According to SevenNet-l3i5 (machine-learned potential), In2Er2La2O [I4/mmm] (remark: without LO-TO splitting) has a highest phonon wavenumber at q = 0 (without LO–TO splitting) of 221 cm-1.

According to PET-OMat-S (machine-learned potential), PdPtCo2 [Pmmm] (remark: without LO-TO splitting) has a highest phonon wavenumber at q = 0 (without LO–TO splitting) of 213 cm-1.

According to MACE-MPA-0 (machine-learned potential), Al6CuAg2 [Immm] (remark: without LO-TO splitting) has a highest phonon wavenumber at q = 0 (without LO–TO splitting) of 277 cm-1.

According to SevenNet-l3i5 (machine-learned potential), SnCs2F6 [Fm-3m] (remark: without LO-TO splitting) has a highest phonon wavenumber at q = 0 (without LO–TO splitting) of 514 cm-1.

According to HSE06 hybrid DFT, LaPt4Ag [F-43m] (remark: without LO-TO splitting) has a highest phonon wavenumber at q = 0 (without LO–TO splitting) of 230 cm-1.

At the r2SCAN meta-GGA level, ScInAl2O6 [Cm] (remark: without LO-TO splitting) shows a highest phonon wavenumber at q = 0 (without LO–TO splitting) of 805 cm-1.

According to MACE-MPA-0 (machine-learned potential), As4N6O [Pnnm] (remark: without LO-TO splitting) has a highest phonon wavenumber at q = 0 (without LO–TO splitting) of 927 cm-1.

At the r2SCAN meta-GGA level, Pu2O2S [P-3m1] (+0.8% uniaxial strain parallel to [0001]) (remark: without LO-TO splitting) shows a highest phonon wavenumber at q = 0 (without LO–TO splitting) of 403 cm-1.

According to r2SCAN meta-GGA, CdNaBr3 [R-3] (remark: without LO-TO splitting) has a highest phonon wavenumber at q = 0 (without LO–TO splitting) of 164 cm-1.

At the MACE-MPA-0 (machine-learned potential) level, Al4GaP5 [I-4m2] (remark: without LO-TO splitting) shows a highest phonon wavenumber at q = 0 (without LO–TO splitting) of 456 cm-1.

At the r2SCAN meta-GGA level, NbS2 [I4_1/a] (remark: without LO-TO splitting) shows a highest phonon wavenumber at q = 0 (without LO–TO splitting) of 454 cm-1. Experiment gives NbS2 (3-layer polytype, R3m) a highest zone-centre phonon of 450 cm⁻¹ (Raman spectroscopy).

At the PET-OMat-S (machine-learned potential) level, AlHf2 [I4/mmm] (remark: without LO-TO splitting) shows a highest phonon wavenumber at q = 0 (without LO–TO splitting) of 259 cm-1.

At the DFT (PBEsol) level, 2H-CuGaO2 [P63/mmc] (-1% uniaxial strain along [0001]) (remark: without LO-TO splitting) shows a highest phonon wavenumber at q = 0 (without LO–TO splitting) of 767 cm-1. When unstrained CuGaO2 (rhombohedral delafossite, R-3m) is measured, the highest zone-centre phonon is 729 cm⁻¹ (Raman spectroscopy).

According to MACE-MPA-0 (machine-learned potential), NiCoV2Si2 [P-4m2] (remark: without LO-TO splitting) has a highest phonon wavenumber at q = 0 (without LO–TO splitting) of 356 cm-1.

At the PET-OMat-S (machine-learned potential) level, Ni2Ir5Fe2Si [P4/mmm] (remark: without LO-TO splitting) shows a highest phonon wavenumber at q = 0 (without LO–TO splitting) of 388 cm-1.

At the MACE-MPA-0 (machine-learned potential) level, Ba2CdSeO6 [Fm-3m] (remark: without LO-TO splitting) shows a highest phonon wavenumber at q = 0 (without LO–TO splitting) of 610 cm-1.

According to PET-OMat-S (machine-learned potential), Ag4Ca3Sr [P3m1] (remark: without LO-TO splitting) has a highest phonon wavenumber at q = 0 (without LO–TO splitting) of 176 cm-1.

At the DFT (PBEsol) level, BiAlKH [P3m1] (remark: without LO-TO splitting) shows a highest phonon wavenumber at q = 0 (without LO–TO splitting) of 1543 cm-1.

According to PET-OMat-S (machine-learned potential), VZr3 [Cmcm] (remark: without LO-TO splitting) has a highest phonon wavenumber at q = 0 (without LO–TO splitting) of 246 cm-1.

According to SevenNet-l3i5 (machine-learned potential), Cu7Co2 [P-31m] (remark: without LO-TO splitting) has a highest phonon wavenumber at q = 0 (without LO–TO splitting) of 260 cm-1.

According to PET-OMat-S (machine-learned potential), Cu6MnTa [P4/mmm] (remark: without LO-TO splitting) has a highest phonon wavenumber at q = 0 (without LO–TO splitting) of 258 cm-1.

According to DFT (PBEsol), Ni6CoFe [P4/mmm] (remark: without LO-TO splitting) has a highest phonon wavenumber at q = 0 (without LO–TO splitting) of 288 cm-1.

At the PET-OMat-S (machine-learned potential) level, V4Co3MgO12 [Im-3] (remark: without LO-TO splitting) shows a highest phonon wavenumber at q = 0 (without LO–TO splitting) of 727 cm-1.

According to SevenNet-0 (machine-learned potential), CuPtCo3 [R3m] (remark: without LO-TO splitting) has a highest phonon wavenumber at q = 0 (without LO–TO splitting) of 260 cm-1.

At the vdW-DF-C09 level, CaS2 [Pa-3] (remark: without LO-TO splitting) shows a highest phonon wavenumber at q = 0 (without LO–TO splitting) of 466 cm-1.

According to r2SCAN meta-GGA, ZnKRbSe [F-43m] (remark: without LO-TO splitting) has a highest phonon wavenumber at q = 0 (without LO–TO splitting) of 111 cm-1.

At the SevenNet-0 (machine-learned potential) level, Mg3Hg2S4Se [R3m] (remark: without LO-TO splitting) shows a highest phonon wavenumber at q = 0 (without LO–TO splitting) of 337 cm-1.

At the PET-OMat-S (machine-learned potential) level, MoNi3 [Pm-3n] (remark: without LO-TO splitting) shows a highest phonon wavenumber at q = 0 (without LO–TO splitting) of 391 cm-1.

According to PET-MAD-S 1.6 (machine-learned potential), ZnCdPb2Se4 [Pm] (remark: without LO-TO splitting) has a highest phonon wavenumber at q = 0 (without LO–TO splitting) of 200 cm-1.

At the DFT (PBEsol) level, AlIn5N3Sb3 [Amm2] (remark: without LO-TO splitting) shows a highest phonon wavenumber at q = 0 (without LO–TO splitting) of 647 cm-1.

At the DFT (PBEsol) level, Cd4Cu2La3 [C2/m] (remark: without LO-TO splitting) shows a highest phonon wavenumber at q = 0 (without LO–TO splitting) of 156 cm-1.

According to DFT (PBEsol), PtRh6 [C2/m] (remark: without LO-TO splitting) has a highest phonon wavenumber at q = 0 (without LO–TO splitting) of 224 cm-1.